Simulation summary

MACE-MPA-0 (machine-learned potential) run on LaAl2Ge2 (space group P-3m1, #164), -1% uniaxial deformation along [0001] finished: atomic volume = 22.6 Å^3/atom; vs experiment: unstrained LaAl2Ge2 (P-3m1): volume = 22.43 Å³/atom (diffraction)
PET-MAD-S 1.6 (machine-learned potential) run on fluorite-type CoSi2 finished: atomic volume = 12.5 Å^3/atom; vs experiment: volume = 12.87 Å³/atom (diffraction)
AM05 run on rock-salt NaCl (space group Fm-3m), at 8 GPa finished: atomic volume = 18.6 Å^3/atom; vs experiment: NaCl (Fm-3m) at ambient pressure: volume = 21.99 Å³/atom (293 K, diffraction)
AM05 run on KZnAs (space group P-6m2, #187) finished: atomic volume = 26.3 Å^3/atom; vs experiment: KZnAs (P63/mmc): volume = 26.43 Å³/atom (diffraction)
PBE+D3(BJ) run on ZnH2O2 (space group P-3m1) finished: atomic volume = 8.1 Å^3/atom; vs experiment: ZnH2O2 (P212121): volume = 10.66 Å³/atom (120 K, diffraction)
r²SCAN run on HfMoCO (space group P3m1) finished: atomic volume = 11.4 Å^3/atom
GGA-PBEsol run on L21 ScPd2In finished: atomic volume = 17.1 Å^3/atom
rigid-ion Morse (force field) run on antifluorite Li2O, (001) plane strained biaxially by +1% finished: atomic volume = 8.3 Å^3/atom; vs experiment: unstrained Li2O (Fm-3m): volume = 8.19 Å³/atom (diffraction)
GGA-PBEsol run on wurtzite SiGe (space group P63mc) finished: atomic volume = 21.2 Å^3/atom
PET-OMat-S (machine-learned potential) run on Sc2InYN4 (space group Cmmm, #65) finished: atomic volume = 12.7 Å^3/atom
DFT-LDA run on L12 Ni3Si finished: atomic volume = 10.1 Å^3/atom
GGA-PBEsol run on Rh, at 15 gigapascals finished: atomic volume = 12.9 Å^3/atom; vs experiment: Rh (Fm-3m) at ambient pressure: volume = 13.75 Å³/atom (diffraction)